## monoclinic InSe
r2SCAN+D3(BJ)-ATM results
remark: doubtful: it relaxed to a cell whose proportions differ from the given one's by over 8%
bulk modulus K: 28 GPa
measured: bulk modulus 44 GPa (equation-of-state fit)

## monoclinic Ga₂Al₂N₃P in Pm
PET-MAD-S 1.6 (machine-learned potential) results
bulk modulus K: 160 GPa

## In4GaP4As in Imm2
GFN1-xTB (tight binding) results
bulk modulus K: 67 GPa

## monoclinic Sn₂Ge₃SiN₈ in Cm
DFT (PBEsol) results
bulk modulus K: 215 GPa

## monoclinic Fe₂CoPd in P2/m
EAM (force field) results
bulk modulus K: 157 GPa

## HfSe2O6 in P21/c
SevenNet-l3i5 (machine-learned potential) results
bulk modulus K: 32 GPa

## monoclinic CdHg₂Zn₅Se₈ in Pm
Stillinger-Weber (force field) results
bulk modulus K: 63 GPa

## rhombohedral SnSi₉ in R3m
MACE-MPA-0 (machine-learned potential) results
bulk modulus K: 79 GPa

## CuAu3 in Pm-3m
EAM (force field) results
bulk modulus K: 157 GPa

## Pb2MgS3 in P-3m1
PET-MAD-S 1.6 (machine-learned potential) results
bulk modulus K: 62 GPa

## PbHgTe2 in R-3m
optB88-vdW results
bulk modulus K: 40 GPa

## tetragonal BaSrTa₂O₆ in P4/mmm
SevenNet-l3i5 (machine-learned potential) results
bulk modulus K: 182 GPa